Simulation summary

crystal	symmetry	system	measured	method	remark	calculated band gap [eV]
CdZn3Sn4N8	P1	-	-	HSE	-	1.18
Ca16Hf15TeO48	P1	-	-	HSE	-	5.27
Li2MgHfO4	P2/c	-	-	an optimally tuned hybrid with spin-orbit coupling	-	7.80
Ag2MgSn2Cl8	Pnn2	-	-	an optimally tuned hybrid with spin-orbit coupling	-	4.18
PbCu11Zn6AlGe5Se24	P1	-	-	HSE	-	0.19
SbSe2	C2/m	-	-	HSE	-	1.22
ScGa2AlO6	Pna21	-	-	r²SCAN	-	4.53
vanadium monosulfide (VS)	P21/m	-	-	r2SCANh	-	1.90
CaCN2	R-3m	-	-	HSE	-	4.82
Y2ReO6	P42/mnm	-	-	HSE	-	1.61
CaCdO2	R-3m	-	Cd0.5Ca0.5O (alloy, Fm-3m): optical gap 2.83 eV	HSE	-	3.36
BaPdSe2	Cmcm	-	-	HSE	-	1.15
Cd3(BO3)2	Pnnm	-	-	HSE	-	3.22
LiCuMg11Zn15Te27	R3m	-	-	r²SCAN	-	1.76
Ti14Sn4TaMoO40	P-1	-	-	HSE	-	1.06
Zn2Ti3Se2S6	P43212	-	-	r2SCAN+rVV10	-	0.19
CsCu2NbSe2S2	Ama2	-	-	HSE	-	2.53
Nb4Te3Br5	P1	-	-	r2SCAN+D4	-	0.00
TlAgMg3Te5	P1	-	-	HSE	-	1.57
AlVO(PO4)	C2/c	-	-	HSE	-	4.11
La2BC	C2/m	-	-	r²SCAN	-	0.00
Au2Cd3	P-3m1	-	-	r²SCAN	-	0.00
Cs7AsTe2	P21/m	-	-	HSE	-	1.01
Er2SiO5	P21/c	-	-	HSE	4f levels left out	6.52
AlAsS4	P-42c	-	-	HSE	-	3.26
Ba3Pd2	P63/mmc	-	-	GGA-PBEsol	-	0.00
Li3NbS4	I-42m	-	-	HSE	-	3.39
TlCaF5·H2O	Cm	-	-	HSE	-	3.35
CuHgZnBeAlTe5	C2	-	-	DD-RSH-CAM with spin-orbit coupling	-	1.97
rhenium triiodide (ReI3)	P21/m	-	-	HSE	-	1.34
MgZr3CN3	Pm-3m	-	-	r²SCAN	-	0.00
Ti6TaPd9	P2/m	no spin	-	r²SCAN	-	0.00